DFT results

tetragonal YSc2AlN4 (space group I4/mmm, #139) by SevenNet-l3i5 (machine-learned potential) → K0 185 GPa
ZnSnN2 (space group R3m) by PET-MAD-S 1.6 (machine-learned potential) → K0 140 GPa
VCoSi (space group P-62m) by PET-OMat-S (machine-learned potential) → K0 194 GPa
rhombohedral GeSi4C5 (space group R3m, #160) by PET-OMat-S (machine-learned potential) → K0 200 GPa
rhombohedral ZrSiC2 (space group R3m, #160) by PET-MAD-S 1.6+D3(BJ) (machine-learned potential) (remark: doubtful: the cell is unstable against strain in DFT) → K0 159 GPa
orthorhombic LiLaCdP2 (space group Pmmm, #47) by PBEsol → K0 70 GPa
W2PtAl5 (space group P4/mmm) by MACE-MPA-0 (machine-learned potential) → K0 185 GPa
B2NP (space group P3m1) by PBE → K0 206 GPa
cubic CeO (space group Fm-3m, #225) by r2SCAN → K0 159 GPa
tetragonal Be12Ni (space group I4/mmm, #139) by PW91 → K0 139 GPa
cubic NbMoCo4 (space group F-43m, #216) by PBEsol → K0 279 GPa
LuScTa2O8 (space group C2) by MACE-MPA-0 (machine-learned potential) → K0 162 GPa
bcc W by CHGNet 0.3.0 (machine-learned potential) → K0 264 GPa [expt.: bulk modulus = 323.2 GPa (298 K, isothermal)]
tetragonal CeHfN2 (space group P4/mmm, #123) by PET-OMat-S (machine-learned potential) → K0 196 GPa
trigonal MgCd2ZnS4 (space group P3m1, #156) by MACE-MPA-0+D3(BJ) (machine-learned potential) → K0 60 GPa
orthorhombic SnGe2C3 (space group Imm2, #44) by PET-MAD-S 1.6 (machine-learned potential) → K0 163 GPa
cubic Al4SbP3 (space group P-43m, #215) by PET-MAD-S 1.6 (machine-learned potential) → K0 68 GPa
tetragonal InZn4As3 (space group P4/mmm, #123) by PBEsol → K0 43 GPa
monoclinic In2Ga3Al3N8 (space group Pm, #6) by PET-OMAD-S (machine-learned potential) → K0 170 GPa
rhombohedral BaCdC2O6 (space group R-3m, #166) by MACE-MPA-0 (machine-learned potential) → K0 65 GPa
monoclinic TiTaVSi6 (space group P2, #3) by MACE-MPA-0 (machine-learned potential) → K0 197 GPa
cubic HfCu (space group Pm-3m, #221) by AM05 → K0 153 GPa
cubic NiO (space group F-43m, #216) by LDA → K0 189 GPa [expt.: NiO (bunsenite, Fm-3m): bulk modulus = 205 GPa (single crystal, 298 K, adiabatic)]
cubic GeS (space group Fm-3m, #225) by MACE-MPA-0 (machine-learned potential) → K0 71 GPa [expt.: GeS (alpha-SnS type, Pnma): bulk modulus = 40.7 GPa]
hexagonal MoB2 (space group P6_3/mmc, #194) by MACE-MPA-0 (machine-learned potential) → K0 196 GPa [expt.: MoB2 (R-3m): bulk modulus = 299 GPa (powder, synchrotron XRD in a diamond anvil cell)]
orthorhombic HfWO5 (space group Pmma, #51) by PBEsol → K0 205 GPa
orthorhombic PtGe4 (space group Ccce, #68) by PET-MAD-S 1.6 (machine-learned potential) → K0 92 GPa
orthorhombic MgHgSeTe (space group Pmm2, #25) by PET-MAD-S 1.6 (machine-learned potential) → K0 42 GPa
orthorhombic MgHg3S4 (space group Amm2, #38) by PET-MAD-S 1.6 (machine-learned potential) → K0 55 GPa
V2C (space group Fd-3m) by SevenNet-0 (machine-learned potential) → K0 212 GPa
trigonal In2BPSb2 (space group P3m1, #156) by PET-OMAD-S (machine-learned potential) → K0 59 GPa
tetragonal InGaSeTe (space group P4/mmm, #123) by PET-OMAD-S (machine-learned potential) → K0 52 GPa